Simulation summary

Compound  Symmetry  Case  Theory  Remark  Result  experiment
CuGaSeS  I2₁2₁2₁, orthorhombic  (1,1) superlattice  PET-OMAD-S (machine-learned potential)  -  volume 19.8 A^3/atom  -
ordered FeTe₀.₅Se₀.₅S  Pm, monoclinic  (1,1) superlattice  GGA-PBE  doubtful: the gap is so narrow that the bands may be inverted  hole eff. mass (directional harmonic avg.) 0.688 m0  -
Mg₃AsP  P3̄m1, trigonal  (2,2) superlattice  GGA-PBEsol  doubtful  effective mass of electrons 0.32 m0  -
ordered CdS₀.₅Te₀.₅  P3m1, trigonal  -  PET-OMat-S (machine-learned potential)  -  formation energy from the elements -0.51 eV atom⁻¹  -
SrPbBiTaO₆  Amm2, orthorhombic  (2,2) superlattice  r²SCAN  -  hole eff. mass (directional harmonic avg.) 0.657 m0  -
FeB  Cmcm, orthorhombic  -  rev-vdW-DF2  doubtful: it includes the strain energy of another functional's geometry  formation energy from the elements -0.39 eV atom⁻¹  FeB (Pnma): formation enthalpy -0.369 eV/atom (298 K)
YNbO₄  P2/c, monoclinic  -  HSE06@PBE  -  calculated band-gap energy 5.39 eV  YNbO4 (monoclinic fergusonite, C2/c): band gap 4.55 eV (powder, UV-vis diffuse reflectance)
BiRuO₃  R3c, rhombohedral  -  LDA  doubtful  density of states N(E) averaged over approximately E_F ± 0.4 eV 0.566 states/eV per atom  -
ordered In₀.₅Ga₀.₂₅Al₀.₂₅Sb₀.₅As₀.₅  Pmm2, orthorhombic  (2,2) superlattice  r²SCAN  -  effective mass of electrons 0.03 m0  -
TaWN  P3m1, trigonal  (3,3) superlattice  PET-OMat-S (machine-learned potential)  -  G_Hill 53.59 GPa; aggregate Young's modulus Y (VRH) 151.2 GPa  -
GeSb₂S₄  -  sheet, bilayer, 180° twist, S above subsurface S  rev-vdW-DF2  doubtful  electron work function 4.89 eV  -
CoNiSi₂Ge₂  R3m, rhombohedral  (2,2) superlattice  GGA-PBEsol  -  volume 13.7 A^3/atom  -